Calculated properties

formula, symmetry, system, method, remark, result, experimental value
NbWCN, P3m1, -, GGA-PBEsol, -, volume 10.6 Å3/atom, -
Ta2WMo2, C2/m, -, r²SCAN, -, D(E) averaged from about 0.2 eV below to about 0.2 eV above EF 0.482 states/eV per atom, -
germanium carbide (GeC), P6_3mc, using the SiC cell parameters, HSE06@PBE, -, computed band gap Eg 3.18 eV, -
NiCoPt2, Cmmm, "biaxial ε∥ = +1%, (010) plane", MACE-MPA-0 (machine-learned potential), -, E(ε) − E(0) 2.139 meV per atom; avg. in-plane stress (+ = tension) 2.501 GPa, -
Fe8CN, Fm-3m, -, HSE, -, maximum site-projected spin moment 3.222 Bohr magnetons, -
WMo3, Cmmm, -1.5% uniaxial strain along [010], GGA-PBE, -, D(E) averaged from about 0.2 eV below to about 0.2 eV above EF 0.604 states/eV per atom; average band velocity magnitude at EF 7.220 10⁵ m/s, -
RuCoNiAl3, P4mm, -, SCAN, -, D(E) averaged from about 0.2 eV below to about 0.2 eV above EF 0.360 states/eV per atom, -
ZrWC2, P-6m2, uniaxial strain ε = -1.2% along [1-100], GGA-PBEsol, -, volume 11.5 Å3/atom, -
ZnGeN2, R-3m, +0.5% biaxial strain in the (10-10) plane, HSE06@PBE, -, computed band gap Eg 1.77 eV, "unstrained ZnGeN2 (beta-NaFeO2-type orthorhombic, Pna21): band gap 3.4 eV (powder, UV-vis diffuse reflectance)"
wurtzite AlN, P63mc, -0.8% uniaxial strain along [0001], MEAM (force field), -, volume 10.4 Å3/atom, unstrained AlN (P63mc): volume 10.43 Å³/atom (diffraction)
PbSi2Ge3, F222, -, GGA-PBE, -, theoretical density 5.273 g/cm^3; ⟨dNN⟩ 2.502 Å, -
MgZnO2, I41/amd, -0.5% uniaxial strain along [100], GGA-PBEsol, -, static k value 15.8, -
ordered Sr0.5Ca0.5SnO3, P4/mmm, -, GGA-PBE, -, E_f -2.12 eV/atom, -
Sr5Re5Si6, Cm, -, AM05, doubtful: it includes the strain energy of another functional's geometry, E_f 0.14 eV/atom, -
bronze-phase titanium dioxide, -, "biaxial ε∥ = +1.5%, (001) plane", DFT-LDA, -, longest Ti bond length in the first coordination shell 2.116 Å; strain along the (001) plane normal -1.060 %, -
Ni4Au2Si7, C2/m, -, GGA-PBE, -, E_f -0.34 eV/atom, -
KNaNiF4, Fmm2, at 5 GPa, GGA-PBE, -, lattice parameter a 5.533 Å; b 5.532 Å; c-axis length 12.24 Å; theoretical density 3.489 g/cm^3; ⟨dNN⟩ 2.083 Å; shortest Ni–X distance (X in the first shell) 1.958 Å, -
MnCoPd2, Pmmm, -, GGA-PBEsol, -, D(E) averaged from about 0.2 eV below to about 0.2 eV above EF 0.854 states/eV per atom; average band velocity magnitude at EF 2.954 10⁵ m/s; spin polarization near the Fermi level -62.65 %; maximum site-projected spin moment 3.708 Bohr magnetons, -
FeNiO2, Fd-3m, -, PET-OMat-S (machine-learned potential), not the ground state, bulk modulus B 163 GPa, -
gallium antimonide (GaSb), P4/mmm, -, optB88-vdW, doubtful: it includes the strain energy of another functional's geometry, E_f 0.15 eV/atom, "GaSb (F-43m): formation enthalpy -41.9 kJ/mol, or -0.217 eV per atom"
ZrAg, R-3m, -, rVV10, -, volume 20.6 Å3/atom, ZrAg (P4/nmm): volume 19.85 Å³/atom (diffraction)
potassium hexachloromolybdate(IV) (K2MoCl6), Fm-3m, -, WC, -, computed band gap Eg 0.00 eV, -
ordered Al0.5In0.5N, P4/nmm, -, PET-MAD-S 1.6 (machine-learned potential), -, E_f -0.54 eV/atom, -
Ca3In, Fm-3m, "biaxial ε∥ = +2%, (001) plane", AM05, -, computed band gap Eg 0.00 eV, -